Computed values

At the GW (G0W0@PBE) level, wurtzite AlN (space group P63mc) (+1% uniaxial strain along [1-100]) shows a theoretical smallest direct gap of 5.568 eV. In the lab, unstrained AlN (wurtzite, P63mc) shows a band gap of 6.2 eV (298 K).
According to HSE06@PBE, Sr<sub>2</sub>AlTaO<sub>6</sub> (space group No. 123) (pressure: 2 GPa) has a theoretical smallest direct gap of 3.527 eV.
At the HSE06@PBE level, NaH (space group No. 225) (+1% (001) biaxial strain) shows a theoretical smallest direct gap of 5.771 eV.
According to PBE0@PBE, GeSi<sub>3</sub> (space group No. 156) has a theoretical smallest direct gap of 1.832 eV.
At the AM05 level, SnC (space group No. 186) shows a theoretical smallest direct gap of 0.771 eV.
At the hybrid DFT (HSE06) level, La<sub>2</sub>PbSnO<sub>6</sub> (space group No. 148) (+1% (0001) biaxial strain) shows a theoretical smallest direct gap of 3.927 eV.
According to LDA (VWN), a 2D sheet of BiSbS<sub>3</sub> has a theoretical smallest direct gap of 1.456 eV.
At the hybrid DFT (HSE06) level, 2H-SiC (space group No. 186) (pressure: 10 GPa) shows a theoretical smallest direct gap of 5.178 eV. Measurements on SiC (cubic, F-43m) at ambient pressure find a smallest direct gap of 6.0 eV (300 K).
According to PBE+D3(BJ), Cd<sub>6</sub>S<sub>3</sub>Se<sub>2</sub>Te (space group No. 157) has a theoretical smallest direct gap of 0.499 eV.
According to DFT (r2SCAN), Mg3SSe2 (space group P3m1) has a theoretical smallest direct gap of 3.264 eV.
At the DFT (PBEsol) level, PbMg<sub>3</sub>S<sub>4</sub> (space group No. 160) (with the lattice vectors of PbCd<sub>3</sub>S<sub>4</sub>) shows a theoretical smallest direct gap of 1.750 eV.
According to hybrid DFT (HSE06), LiAg<sub>3</sub>O<sub>2</sub> (space group No. 166) has a theoretical smallest direct gap of 1.891 eV.
At the GW (G0W0@PBE) level, perovskite-type RbNbO<sub>3</sub> (space group No. 38) (under uniaxial strain of +2.4% in the [001] direction) shows a theoretical smallest direct gap of 4.731 eV.
At the DFT (PBE) level, LuVN2F2 (space group P-4m2) (on the lattice of LuTaN2F2) shows a theoretical smallest direct gap of 0.392 eV.
At the revTPSS level, Rb<sub>3</sub>NbO<sub>8</sub> (space group No. 121) shows a theoretical smallest direct gap of 3.138 eV.
According to DFT (r2SCAN), zinc-blende GaSb (space group F-43m) (remark: doubtful) has a theoretical smallest direct gap of 0.392 eV. In the lab, it shows a band gap of 0.81 eV (zincblende, 4 K).
According to DFT (PBE), AgNO3 (space group R-3c) (on the lattice of NaNO3) has a theoretical smallest direct gap of 1.738 eV.
According to GLLB-SC, BaSrTi<sub>2</sub>O<sub>6</sub> (space group No. 123) (under uniaxial strain of -0.5% in the [001] direction) has a theoretical smallest direct gap of 3.926 eV. Experimentally, BaSrTi2O6 (alloy, Pm-3m) has a smallest direct gap of 3.96 eV (film, optical transmittance).
At the PBE+D3(BJ) level, K<sub>3</sub>TeF (space group No. 221) (-2.4% (001) biaxial strain) shows a theoretical smallest direct gap of 2.599 eV.
At the hybrid DFT (HSE06) level, In2SSe2 (space group P-3m1) (+2% biaxial strain in the (0001) plane, other dimensions held) shows a theoretical smallest direct gap of 1.245 eV.
At the DFT (PBEsol) level, a sheet of PbO (+1% uniaxial strain along a shortest lattice vector) shows a theoretical smallest direct gap of 2.641 eV.
At the HSE06@PBE level, CdBe2N2 (space group P-3m1) shows a theoretical smallest direct gap of 2.777 eV.
According to HSE06@PBE, MgTe (space group No. 186) has a theoretical smallest direct gap of 3.110 eV. Experimentally, MgTe (F-43m) has a band gap of 3.67 eV (2 K).
At the DFT (PBEsol) level, SnSi<sub>2</sub>O<sub>6</sub> (space group No. 21) (+1.6% (001) biaxial strain) shows a theoretical smallest direct gap of 3.288 eV.
According to PBE0, rhombohedral BaTiO3 (space group R3m) has a theoretical smallest direct gap of 4.888 eV. Experiment gives BaTiO3 (tetragonal, P4mm) a smallest direct gap of 3.13 eV (single crystal, 298 K, from k^2 extrapolation, optical absorption edge).
According to DFT (r2SCAN), In2GaAs3 (space group Imm2) has a theoretical smallest direct gap of 0.220 eV.
At the HSE06@PBE level, LuBiAl2O6 (space group P4/mmm) (at 5 GPa) shows a theoretical smallest direct gap of 4.668 eV.
At the DFT (LDA) level, Li<sub>2</sub>W<sub>2</sub>O<sub>7</sub> (space group No. 2) (+2% (001) biaxial strain) shows a theoretical smallest direct gap of 3.585 eV. Measurements on unstrained Li2W2O7 (P-1) find a band gap of 4.03 eV (powder, UV-Vis diffuse reflectance).
At the PBE0@PBE level, a 2D sheet of WSTe (+1% equibiaxial in-plane strain) shows a theoretical smallest direct gap of 2.515 eV.
According to DFT (PBE), In<sub>4</sub>AlP<sub>5</sub> (space group No. 44) has a theoretical smallest direct gap of 0.861 eV. In experiments on Al0.2In0.8P (P63mc), the band gap is 1.8 eV (nanostructure, 300 K, broad cathodoluminescence peak assigned to the shell).
According to HSE06@PBE, MgSnSeTe (space group Ima2) has a theoretical smallest direct gap of 0.634 eV.
At the PBE+D3 level, ZnCdSi<sub>2</sub>O<sub>6</sub> (space group No. 8) (+0.75% (010) biaxial strain) shows a theoretical smallest direct gap of 1.288 eV.